DFT results

Task: estimate the DFT-PBEsol result for LaMnPS (P4/nmm).
Answer: theoretical band gap 0.00 eV

Q: What does rev-vdW-DF2 give for Mo4S3Se4Te (P3m1) (remark: doubtful: the gap is so narrow that the bands may be crossed or inverted)?
A: The theoretical band gap is 0.11 eV.

Q: What does rev-vdW-DF2 give for an ultrathin sheet of molybdenum ditelluride?
A: The theoretical band gap is 1.13 eV.

Task: estimate the PBE0@PBE result for ordered Mg0.25Zn0.75O (Amm2).
Answer: theoretical band gap 3.86 eV
Experiment gives Mg0.25Zn0.75O (alloy, P63mc) a band gap of 3.83 eV (film, optical absorption).

Task: estimate the DFT-HSE06 result for titanium dioxide (P42/mnm) (keeping the SnO2 lattice).
Answer: theoretical band gap 2.86 eV
Experiment gives unstrained TiO2 (phase not stated) a band gap of 3.2 eV.

Q: What does DFT-PBE give for half-Heusler titanium cobalt antimonide ((111) biaxial strain, ε_∥ = +2.4%, ε_⊥ = 0)?
A: The theoretical band gap is 0.90 eV.

Task: estimate the GW (G0W0@PBE) result for Ga3AlN4 (Pm) (+4.5% shear strain between [010] and [001]).
Answer: theoretical band gap 3.60 eV
In experiments on Al0.25Ga0.75N (alloy), the optical gap is 4.2 eV (film, nanostructure, 10 K, approximate absorption edge, waveguide layer in GaN quantum dot heterostructure, photoluminescence excitation).

Task: estimate the HSE06@PBE result for MgI2O6 (P21) (+6.75% shear strain between [010] and [001]).
Answer: theoretical band gap 4.76 eV

Task: estimate the PBE0 result for ordered Hf0.5Ti0.5O2 (P21) (uniaxial strain ∥ [001]: +3%).
Answer: theoretical band gap 4.89 eV
In the lab, Hf0.5Ti0.5O2 (orthorhombic, Pbcn) shows an optical gap of 3.42 eV (film, annealed, indirect allowed transition, XPS Hf:Ti 0.38:0.62, optical absorption).

Q: What does PBE0@PBE give for InGaAl5As7 (Cm)?
A: The theoretical band gap is 2.40 eV.

Q: What does DFT-PBE give for CuGaW2O8 (P2) ((001) in-plane biaxial strain of +3%)?
A: The theoretical band gap is 0.60 eV.

Q: What does DFT-HSE06 give for CZTS (I-4)?
A: The theoretical band gap is 1.35 eV.

Task: estimate the DFT-HSE06 result for Ba2ZrPbO6 (P4/mmm) (at 2.5 GPa).
Answer: theoretical band gap 1.75 eV

Task: estimate the DFT-PBE result for zinc-blende aluminum arsenide (F-43m) (uniaxial strain ∥ [111]: +0.75%).
Answer: theoretical band gap 1.48 eV
Experiment gives unstrained AlAs (F-43m) a band gap of 2.13 eV (indirect).

Q: What does HSEsol give for an ultrathin sheet of TiSeTe?
A: The theoretical band gap is 0.00 eV.

Task: estimate the DFT-PBE result for CaPb2PSb (P3m1).
Answer: theoretical band gap 0.17 eV

Task: estimate the DFT-PBEsol result for Rb3Ag3Bi2 (P-6m2) (keeping the K3Ag3Bi2 lattice).
Answer: theoretical band gap 0.00 eV

Q: What does LDA+U give for Bi2FeAlO6 (R3) (uniaxial strain ∥ [0001]: +2%)?
A: The theoretical band gap is 1.77 eV.

Task: estimate the MS2 result for beta′-AgZn ((001) biaxial strain, ε_∥ = +2%, ε_⊥ = 0).
Answer: theoretical band gap 0.00 eV
Experiment gives unstrained AgZn (phase not stated) a band gap of 0 eV (metallic, no gap).

Q: What does DFT-HSE06 give for Ba2TiSnO6 (Pmm2) (keeping the Pb2TiSnO6 lattice)?
A: The theoretical band gap is 3.93 eV.

Task: estimate the DFT-r2SCAN result for A15 Mo3Ga (Pm-3n) (uniaxial strain ∥ [001]: -0.75%).
Answer: theoretical band gap 0.00 eV
In the lab, unstrained Mo3Ga (A15, Pm-3n) shows a band gap of 0 eV (a metal, no gap).

Q: What does DFT-PBE give for NbWSi4 (C2/m)?
A: The theoretical band gap is 0.00 eV.

Task: estimate the DFT-PBEsol result for Hf2GeNbO8 (Amm2) (keeping the Hf2ZrNbO8 lattice).
Answer: theoretical band gap 0.00 eV

Task: estimate the DFT-HSE06 result for ordered Mg0.75Zn0.25O (P2/m).
Answer: theoretical band gap 4.51 eV